Simulation summary

* zinc-blende GaN in F-43m: MACE-MPA-0 (machine-learned potential) mean atomic volume 12 Å^3/atom [observed: GaN (P63mc): volume = 11.52 Å³/atom (diffraction)]
* CdMgSSe in P3m1: DFT (PBE) mean atomic volume 26 Å^3/atom
* AlN in P63/mmc, -0.75% uniaxial strain along [11-20]: MEAM (force field) ΔE vs. the undeformed cell 0.701 meV atom⁻¹, uniaxial normal stress (compression negative) -3.383 GPa
* LiNaSe<sub>6</sub>Ta<sub>2</sub> in Cmmm: DFT (PBEsol) formation enthalpy -0.7 eV atom⁻¹
* Ge<sub>2</sub>SbScTe<sub>5</sub> in P3m1, -0.5% isotropic strain within the (0001) plane: rev-vdW-DF2 ΔE vs. the undeformed cell 0.372 meV atom⁻¹, average in-plane stress (tensile positive) -0.413 GPa
* CaCrO<sub>6</sub>Y<sub>2</sub> in R-3: DFT (PBEsol) mean atomic volume 12 Å^3/atom
* Se<sub>4</sub>SnTi in P2/m: hybrid DFT (HSE06) calculated bandgap 0.0 eV
* Ge<sub>5</sub>N<sub>8</sub>Si in Pm, uniaxially strained by +2.25% along [010], zero transverse strain: HSE06@PBE calculated direct band gap 3.520 eV
* Sr2ZrNbO6 in Amm2, at 2 GPa: DFT (PBEsol) mean atomic volume 13 Å^3/atom
* La<sub>2</sub>N<sub>2</sub>S<sub>2</sub>Sn in P-6m2, at 1 GPa: PET-OMAD-S (machine-learned potential) mean atomic volume 20 Å^3/atom
* MoW<sub>7</sub> in P-4m2, uniaxial [001] strain of +1.6%: DFT (PBE) lattice parameter a 5.069 Å, c-axis lattice parameter 5.146 Å, mass per unit volume 17.37 g/cm^3, average nearest-neighbor distance 2.619 Å, shortest W–neighbor distance in the first coordination shell 2.534 Å, distance from tungsten to the furthest atom in its first coordination sphere 3.143 Å
* LaCuOS in P4/nmm, -1.5% uniaxial strain along [110]: DFT (PBEsol) (remark: without LO-TO splitting) highest-frequency Γ mode without LO–TO splitting 480 cm-1
* N<sub>2</sub>NbTi in P3m1: PET-OMat-S (machine-learned potential) elastic modulus C<sub>44</sub> 41.91 GPa
* MgSiN<sub>2</sub> (magnesium silicon nitride) in P3m1: vdW-DF-C09 mean atomic volume 11 Å^3/atom
* S<sub>2</sub>Se<sub>2</sub>SnTi in P3m1: PET-OMat-S+D3(BJ) (machine-learned potential) Voigt–Reuss–Hill shear modulus 16.70 GPa, E<sub>VRH</sub> 43.50 GPa, elastic modulus C<sub>11</sub> 111.1 GPa, elastic modulus C<sub>12</sub> 34.53 GPa, elastic modulus C<sub>13</sub> 13.54 GPa, elastic modulus C<sub>33</sub> 38.00 GPa
* LaMg<sub>6</sub>Pt in Amm2, at 1.5 GPa: DFT (r2SCAN) (remark: doubtful) N(E<sub>F</sub>) 0.602 states/eV per atom
* Ba<sub>2</sub>NbO<sub>6</sub>Ti in P4/mmm, cell parameters taken from Sr<sub>2</sub>TiNbO<sub>6</sub>: DFT (PBE) average nearest-neighbor distance 2.156 Å, mean distance d<sub>avg</sub> of the 12 nearest atoms from the Ba site 2.833 Å
* 1T-LiTiSe2 in P-3m1: DFT-LDA density of states within about 0.2 eV of the Fermi energy 0.548 states/eV per atom, ⟨v<sub>F</sub>⟩ 3.586 10⁵ m/s
* Ba2ZrTiO6 in Pmm2, -2% biaxial strain in the (001) plane: DFT (PBE) (remark: doubtful) hole effective mass (harmonic mean over directions) 1.270 m_0
* rock-salt lanthanum monoarsenide, -0.5% isotropic strain within the (110) plane: PET-MAD-S 1.6 (machine-learned potential) ΔE vs. the undeformed cell 0.637 meV atom⁻¹, average in-plane stress (tensile positive) -0.687 GPa
* CGeSnTa in P3m1: DFT (PBEsol) mean atomic volume 18 Å^3/atom
* Si2GeO6 in C222, +1% uniaxial strain along [100]: PBEsol+D3 m<sub>e</sub>* 1.70 m_0
* tetragonal ordered Ba0.5Ca0.5TiO3 in P4/mmm: DFT (PBEsol) mass per unit volume 5.105 g/cm^3, average nearest-neighbor distance 2.100 Å, lattice parameter a 3.919 Å, c-axis lattice parameter 7.819 Å, mean distance d<sub>avg</sub> of the 12 nearest atoms from the Ca site 2.720 Å
* GeInLa in P-6m2: PBEsol+SOC calculated bandgap 0.0 eV
* ZnS in P3m1, -3.6% biaxial strain in the (0001) plane, other dimensions held: DFT (r2SCAN) (remark: doubtful) ΔE vs. the undeformed cell 33.16 meV atom⁻¹
* In5PdSn2 in Pmm2: SevenNet-l3i5 (machine-learned potential) (remark: doubtful: it relaxed to a cell whose proportions differ from the given one's by over 8%) formation enthalpy -0.1 eV atom⁻¹
* CHf<sub>2</sub>N<sub>2</sub>Ti in P-3m1: DFT (PBEsol) (ρλ)_c 11.61 10⁻¹⁶ Ω m²
* W2Mo3N5 in P-6m2, +2.4% uniaxial strain along [0001], other dimensions held: MACE-MPA-0 (machine-learned potential) ΔE vs. the undeformed cell 15.50 meV atom⁻¹, uniaxial normal stress (compression negative) 20.38 GPa
* VS<sub>2</sub> (vanadium(IV) sulfide), atomically thin sheet, cell parameters taken from SnS<sub>2</sub>: DFT (PBE) density of states within about 0.2 eV of the Fermi energy 1.249 states/eV per atom, spin polarisation in the vicinity of the Fermi level 97.86 %, maximum spin magnetic moment on a single atom 1.251 μB
* FeLi<sub>2</sub>Ni<sub>3</sub>O<sub>8</sub> in R-3m, ε<sub>biax</sub> = +2.25% in the (0001) plane, all other strains zero: DFT-LDA magnetization M 0.0 μB per atom
* L12 Pd<sub>3</sub>Sc in Pm-3m: DFT (r2SCAN) elastic modulus C<sub>44</sub> 88.85 GPa, ν<sub>VRH</sub> 0.320, isotropic aggregate V<sub>P</sub> 5.090 km/s, v<sub>t</sub> (polycrystal) 2.621 km/s, elastic-constant Debye temperature T<sub>D</sub> 348.5 K
* HfO<sub>8</sub>TiZr<sub>2</sub> in C222, ε<sub>biax</sub> = +3% in the (001) plane, all other strains zero: DFT (PBEsol) m<sub>e</sub>* 0.96 m_0